DFT results

| Crystal | Space group | System | Method | Remark | Result | experimental value |
|---|---|---|---|---|---|---|
| cubic W3Rh | Pm-3m | in the unit cell of W3Ag | GGA-PBEsol | - | density of states within about 0.2 eV of the Fermi energy 1.011 states/eV per atom; mean Fermi speed 5.692 10⁵ m/s; orientationally averaged unscreened plasma frequency 7.811 eV; direction-averaged resistivity scaling figure of merit (ρ0λ) 4.968 10⁻¹⁶ Ω m² | - |
| cubic PbZrF6 | Fm-3m | - | GGA-PBEsol | - | volume per atom 22.1 Å^3/atom | - |
| orthorhombic Ga2SeTe2 | Imm2 | at 2 GPa | mBJ | - | computed lowest direct bandgap 1.784 eV | Ga2SeTe2 (defect zincblende with ordered vacancy planes, F-43m) at ambient pressure: band gap = 1.22 eV (optical transmission and reflectance) |
| hexagonal Pt2Si3 | P6_3/mmc | - | rMS-RPBEl | - | E_f -0.53 eV atom⁻¹ | - |
| Nb3Co2Al3 | P-62m | on the lattice of Nb3Co2In3 | GGA-PBEsol | - | density of states within about 0.2 eV of the Fermi energy 0.651 states/eV per atom; spin polarization P close to the Fermi level -6.84 %; maximum local spin moment 0.761 μ_B | - |
| Ni4CuAgAl6 | C2/m | - | MACE-MPA-0 (machine-learned potential) | - | bulk elastic modulus 145 GPa | - |
| monoclinic Cs2RbKClF3 | Pm | - | r²SCAN | doubtful | mh* (harmonic average over directions) 2.849 m0 | - |
| AuAlSe2 | I-42d | - | r2SCAN+D3(BJ) | - | effective mass of electrons 0.10 m0 | - |
| tetragonal LiCa2AsO | P4/mmm | - | r2SCAN+D3(BJ) | - | effective mass of electrons 0.22 m0 | - |
| tetragonal BeZn3Se4 | I-42m | - | GGA-PBEsol | without LO-TO splitting | maximum zone-center phonon frequency (no LO-TO splitting) 482 cm⁻¹ | - |
| monoclinic Sc5YN6 | P2/m | - | HSE | doubtful | effective mass of electrons 0.24 m0 | - |
| ZnGeO3 | Amm2 | +2.4% uniaxial strain along [010], other dimensions held | rigid-ion Morse (force field) | - | elastic strain energy 5.872 meV per atom; uniaxial normal stress (compression negative) 5.513 GPa | - |
| half-Heusler MgCuSb | - | - | DFT-LDA | - | density of states within about 0.2 eV of the Fermi energy 0.140 states/eV per atom | - |
| orthorhombic Ba5Sb3P | Cmc2_1 | - | r²SCAN | doubtful | average electronic part of the relative permittivity 9.037; isotropically averaged refractive index n(λ → ∞) 3.006 | - |
| K2Al2SeS3 | P1 | - | GGA-PBEsol | - | bulk elastic modulus 16 GPa | - |
| Mg3Ir2Cu | Cmmm | - | HSE | - | E_f -0.34 eV atom⁻¹ | - |